We ran DFT-r2SCAN on the (010) face of fergusonite yttrium orthoniobate and found that its ionization potential (IP) is 7.76 eV.
When the (110) face of half-Heusler magnesium silver antimonide is calculated with DFT-r2SCAN, the ionization potential (IP) is 4.10 eV.
When the (100) face of As2 Mg2 Zn1 (Fdd2, orthorhombic) is calculated with r2SCAN+rVV10, the ionization potential (IP) is 5.10 eV.
We ran DFT-r2SCAN on the (101) face of Ba2 F1 Ge1 O4 Rb1 (I4/mcm, tetragonal) and found that its ionization potential (IP) is 4.92 eV.
We ran r2SCAN+rVV10 on the (210) face of Cs2 Ga1 Sb2 (Pnma, orthorhombic) and found that its ionization potential (IP) is 3.28 eV.
We ran DFT-r2SCAN on the (110) surface of Ba2AlTaO6 (Fm-3m) and found that its ionization potential (IP) is 6.01 eV.
When the (100) surface of LaNiSb (F-43m) (no spin) is calculated with DFT-r2SCAN, the ionization potential (IP) is 3.39 eV.
When the (001) face of Ba2 O4 Y1 (I4/mmm, tetragonal) is calculated with DFT-r2SCAN, the ionization potential (IP) is 3.88 eV.
We ran r2SCAN+rVV10 on the (110) face of dibismuth tetroxide (C2/c, monoclinic) and found that its ionization potential (IP) is 5.13 eV.
We ran DFT-r2SCAN on the (010) face of O4 Sb1 Sc1 (Cmmm, orthorhombic) and found that its ionization potential (IP) is 7.72 eV.
We ran DFT-r2SCAN on the (11-3) face of ordered Hf0.875Zr0.125O2 (P-1, triclinic) and found that its ionization potential (IP) is 6.84 eV.
We ran DFT-r2SCAN on the (10-11) face of Mg1 Rb6 Sn6 Tl6 (R-3, rhombohedral) and found that its ionization potential (IP) is 2.22 eV.
When the (110) surface of ZnTe (F-43m) is calculated with r2SCAN+rVV10, the ionization potential (IP) is 5.39 eV. In experiments on it, the ionisation energy is 5.75 eV ((110) face).
When the (0001) face of titanium disulphide (R-3m, rhombohedral) is calculated with r2SCAN+D4, the ionization potential (IP) is 6.06 eV.
We ran r2SCAN+rVV10 on the (101) face of Cs1 O6 Sc1 Se2 (Pnma, orthorhombic) and found that its ionization potential (IP) is 5.21 eV.
When the (10-1) face of lead disulfide (C2/c, monoclinic) is calculated with r2SCAN+rVV10, the ionization potential (IP) is 5.25 eV.